## tantalum telluride (Ta$_2$Te) (space group P4/nmm, tetragonal)
vdW-DF3-opt2 results
density: 12.62 g/cm³
energy above competing phases: -7 meV/atom
states at Fermi level: 0.81 per eV per atom

## scandium silicide (Sc$_3$Si$_2$) (space group P4/mbm, tetragonal)
r2SCAN results
remark: the magnetic order is undecided
magnetic moment: 0.1 μB per atom

## iron diboride (space group Pnma, orthorhombic)
Slack's formula on r2SCAN's elastic constants results
lattice thermal conductivity at 300 K by Slack's formula: 90.8 W/(m K)

## Sr2CdP2 (space group Cmc21)
r2SCAN+rVV10 for the defects, against the other code's G0W0 band edges results
p-type doping limit above G0W0's valence-band top: 0.38 eV
n-type doping limit below G0W0's conduction-band bottom: -0.27 eV

## CdIn$_2$Te$_2$Se$_2$ (space group C2, monoclinic), (100) facet
HSE06, as a correction to r2SCAN+rVV10 results
ionisation energy by HSE06: 6.31 eV
electron affinity by HSE06 at the most stable face: 4.73 eV

## tantalum beryllium arsenide (Ta$_5$Be$_2$As) (space group I4/mcm, tetragonal), (001) facet
r2SCAN results
work function: 4.2 eV

## Ruddlesden-Popper barium orthostannate
r2SCAN results
volume: 16 Å³ per atom
measured: volume 16.17 Å³/atom (diffraction)

## uranium rhenium silicide (U$_2$Re$_3$Si$_5$) (space group P4/mnc, tetragonal)
r2SCAN results
formation energy: -0.5 eV per atom

## ZnAl$_2$GeN$_4$ (space group I$\bar{4}$2m, tetragonal), (111) facet
r2SCAN+rVV10 results
remark: may be polar
surface energy: 2.9 J/m²

## Th$_2$N$_2$Te (space group I4/mmm, tetragonal)
r2SCAN+rVV10 results
formation energy: -2.1 eV per atom

## strontium indate (space group Pnma, orthorhombic)
r2SCAN+rVV10 results
magnetic moment: 0.0 μB per atom

## thallium silver titanium telluride (TlAgTiTe$_3$) (space group P2$_1$/m, monoclinic)
r2SCAN+rVV10 results
bulk modulus: 36 GPa

## RuSi4P4 (space group P1)
HSE06 results
volume: 17 Å³ per atom

## intermetallic CaY$_2$Pd$_2$ (space group R$\bar{3}$, rhombohedral), NSP calculation
r2SCAN+rVV10 results
shear modulus: 16.6 GPa
Young's modulus: 45.8 GPa

## intermetallic Li$_3$Cu$_3$Al$_2$ (space group R3m, rhombohedral)
r2SCAN results
bulk modulus: 73 GPa

## mercury cadmium osmium selenide (Hg$_3$Cd$_8$OsSe$_{12}$) (space group P1, triclinic)
r2SCAN+rVV10 results
bulk modulus: 51 GPa

## zirconium aluminum oxide (Zr$_3$AlO) (space group Cmcm, orthorhombic), (130) facet
r2SCAN results
remark: on (130), with the saddle 0.46 eV below the gas
barrier to splitting gaseous H2 in r2SCAN: 0 eV

## LiGeTe$_2$ (space group P$\bar{1}$, triclinic), start: r²SCAN
G0W0 from r2SCAN results
least direct gap by G0W0 from r2SCAN: 1.58 eV
excess of the least direct gap over the band gap by G0W0 from r2SCAN: 0.29 eV

## SiS4O14 (space group P21/c)
an optimally tuned hybrid results
calculated band gap: 10.3 eV

## Mg2CdSe3 (space group Cmc21)
G0W0 from r2SCAN (with r2SCAN's spin-orbit coupling added) results
calculated least direct gap by G0W0 with spin-orbit coupling: 3.54 eV
calculated excess of the least direct gap over the band gap by G0W0 with spin-orbit coupling: 0.00 eV

## Ag2MgGeSe4 (space group Pc)
r2SCAN results
electronic permittivity by r2SCAN: 6.82

## Cu$_2$CdSiTe$_2$S$_2$ (space group C2, monoclinic), neutral tellurium vacancy (V$_{Te}$)
r2SCAN results
change of the net moment by a vacancy: 0.00 μB

## carlfriesite (CaTe$_3$O$_8$)
r2SCAN results
density: 5.65 g/cm³
energy above competing phases: -29 meV/atom
cohesive energy: 4.17 eV/atom
measured: density 5.699 g/cm³ (carlfriesite, calculated from cell, X-ray)

## InAsSe$_3$ (space group Cmc2$_1$, orthorhombic), interstitial selenium (Se$_{i}$)
the study of a defect (r2SCAN+rVV10, against HSE06's band edges) results
defect's formation energy in mid-gap, under the growth that favours it: 1.26 eV
interstitial's formation energy in mid-gap, from its element: 1.26 eV

## Sr2YTaO6 (space group P21/c)
r2SCAN, harmonic results
lowest optical phonon at Γ (negative if imaginary) by r2SCAN: 87 cm⁻¹
highest phonon at Γ without the LO shift by r2SCAN: 800 cm⁻¹
lowest phonon among the waves that double the cell (negative if imaginary) by r2SCAN: 62 cm⁻¹
most imaginary phonon (negative, or 0 if there is none) by r2SCAN: 0 cm⁻¹
top of the phonon spectrum by r2SCAN: 800 cm⁻¹
mean phonon frequency by r2SCAN: 300 cm⁻¹

## magnesium dimolybdate (space group P2$_1$/c, monoclinic)
SCAN results
density: 3.49 g/cm³

## Y7Mn8SiTe8O48 (space group P1)
r2SCAN+U results
shear modulus: 64 GPa
Young's modulus: 167 GPa

## calcium thioaluminate (space group Imma, orthorhombic)
r2SCAN results
electronic permittivity by r2SCAN: 5.33

## Cu$_2$InBSe$_4$ (space group I$\bar{4}$, tetragonal), pair: B In
a learned potential, in random cells that it relaxed and DFT didn't results
ordering energy by a learned potential, in cells that it relaxed and DFT didn't: 25 meV per atom

## C-type lutetium pyrosilicate
r2SCAN results
magnetic moment: 0.0 μB per atom

## intermetallic TmRuSn$_2$ (space group Cmcm, orthorhombic)
r2SCAN results
shear modulus: 45 GPa
Young's modulus: 119 GPa

## double perovskite La$_2$ZnPtO$_6$, neutral oxygen vacancy (V$_{O}$)
r2SCAN results
change of the net moment by a vacancy: 0.00 μB